Simulation summary

BiAlPAs in R3m; DFT (r2SCAN) (remark: without LO-TO splitting); highest optical phonon frequency at Γ 393 cm^-1
In<sub>6</sub>As<sub>5</sub>Sb in P3m1; PET-MAD-S 1.6 (machine-learned potential); isotropic shear modulus μ (Hill approximation) 25.17 GPa; Young's modulus E in the Hill approximation 65.36 GPa; elastic stiffness c11 89.32 GPa; elastic stiffness c12 39.42 GPa; elastic stiffness c13 30.83 GPa; elastic stiffness c33 105.6 GPa
SrH<sub>2</sub>CdO<sub>2</sub>Cl<sub>2</sub> in P3m1; DFT (PBEsol); static relative permittivity 9
Sc<sub>4</sub>SnC<sub>2</sub>Se in P-6m2; DFT-LDA; atomic volume 16 Å^3/atom
ZrRh<sub>2</sub>Ni in P4/mmm; DFT (PBEsol); atomic volume 14 Å^3/atom
Ge<sub>2</sub>Y<sub>2</sub>S<sub>5</sub> in P-3m1; r²SCAN+rVV10; crystallographic density D<sub>x</sub> 3.900 g/cm3; nearest-neighbor distance averaged over all atoms 2.675 Å; cell length a 3.935 Å; lattice parameter c 15.35 Å; average Y-site bond length (6 nearest neighbors) 2.754 Å
arsenic selenide (As<sub>2</sub>Se<sub>3</sub>) in C2/m; HSE06+D3(BJ); theoretical E<sub>gap</sub> 1.0 eV [experimental value: As2Se3 (P21/c): band gap 1.99 eV (single crystal, 10 K, electroabsorption)]
Pt4Ni6LiAu in I4/mmm; DFT (PBEsol); E<sub>form</sub> -0.1 eV/atom
Na<sub>2</sub>Ag<sub>2</sub>Cl<sub>3</sub>Br in P4/mmm; DFT (PBEsol); m<sub>e</sub>* 0.28 m_e
LiLa<sub>2</sub>TaS<sub>4</sub>O<sub>2</sub> in P1; DFT (r2SCAN); lowest optical phonon frequency at Γ (imaginary shown as negative) 84.47 cm^-1; ε<sub>∞</sub> (isotropic average) 6.117; long-wavelength index of refraction (isotropic average) 2.473
Li<sub>5</sub>PTe in P4/mmm; DFT (r2SCAN); atomic volume 17 Å^3/atom
Ta3NbRh4In2 in Amm2, +1.6% biaxial strain in the (010) plane, other dimensions held; DFT (r2SCAN); nearest-neighbor distance averaged over all atoms 2.722 Å; minimum first-shell coordination distance d<sub>min</sub> of Nb 2.682 Å; maximum first-shell bond length around niobium 3.416 Å
BeCdZn<sub>2</sub>S<sub>4</sub> in R3m; DFT (r2SCAN); m<sub>e</sub>* 0.23 m_e
YZr3N4 in Pm-3m; HSEsol; theoretical E<sub>gap</sub> 0.0 eV
In<sub>2</sub>Al<sub>4</sub>N<sub>5</sub>As in Cm; SOGGA11; atomic volume 14 Å^3/atom
RaPbSO<sub>6</sub> in P312; DFT (PBEsol) (remark: without LO-TO splitting); highest optical phonon frequency at Γ 691 cm^-1
CdHg<sub>5</sub>S<sub>2</sub>Se<sub>4</sub> in P1, (001)-plane biaxial strain: +0.5%; Stillinger-Weber (force field) (remark: without LO-TO splitting); highest optical phonon frequency at Γ 342 cm^-1
RbNa<sub>2</sub>TaSe<sub>4</sub> in I-42m, P = 2 GPa; PET-OMat-S (machine-learned potential); atomic volume 30 Å^3/atom
CaBiAlO<sub>4</sub> in C2/m; DFT (r2SCAN); m<sub>e</sub>* 0.58 m_e
InAl<sub>5</sub>P<sub>3</sub>Sb<sub>3</sub> in P3m1; DFT (r2SCAN) (remark: without LO-TO splitting); highest optical phonon frequency at Γ 439 cm^-1
titanium aluminide (TiAl) in P2<sub>1</sub>/m; MS-B86bl; density of states within about 0.2 eV of the Fermi energy 0.957 states/eV per atom
cesium nitrate (CsNO<sub>3</sub>) in R3m; MACE-MPA-0 (machine-learned potential); atomic volume 23 Å^3/atom [experimental value: CsNO3 (P31): volume 18.00 Å³/atom (diffraction)]
Pb<sub>2</sub>Sn<sub>2</sub>TeS<sub>2</sub>Se in Cm; hybrid DFT (HSE06); theoretical E<sub>gap</sub> 0.6 eV
yttrium disilicide (YSi<sub>2</sub>) in P6/mmm, under uniaxial strain of +2.4% in the [1-100] direction; r²SCAN+rVV10; atomic volume 19 Å^3/atom [experimental value: unstrained YSi2 (P6/mmm): volume 17.53 Å³/atom (diffraction)]